First-principles data

When hexagonal Ti8Ge3N6 (P-6m2) is calculated with DFT-r2SCAN, the calculated energy band gap is 0.00 eV.
When orthorhombic WNiPt (Pnma) is calculated with DFT-r2SCAN, the calculated energy band gap is 0.00 eV.
When chalcopyrite silver indium selenide is calculated with HSE06+D3, the calculated energy band gap is 1.00 eV. Experiment gives AgInSe2 (I-42d) a band gap of 1.24 eV (chalcopyrite).
We ran DFT-HSE06 on monoclinic MgAl2SiN4 (P21) and found that its calculated energy band gap is 5.46 eV.
When orthorhombic lanthanum niobate (Cmc21) is calculated with DD-r2SCANH with spin-orbit coupling, the calculated energy band gap is 5.07 eV. In the lab, LaNbO4 (monoclinic fergusonite, C2/c) shows a band gap of 4.35 eV (powder, UV-vis diffuse reflectance).
When Sr6Ge5N2 (Pmmn) is calculated with DFT-r2SCAN, the calculated energy band gap is 0.00 eV.
We ran DFT-HSE06 on orthorhombic FrSiON (Cmce) and found that its calculated energy band gap is 2.86 eV.
We ran DD-r2SCANH with spin-orbit coupling on rutile germanium dioxide (P42/mnm) and found that its calculated energy band gap is 4.87 eV. In the lab, it shows a band gap of 4.68 eV (rutile, 10 K, optical absorption).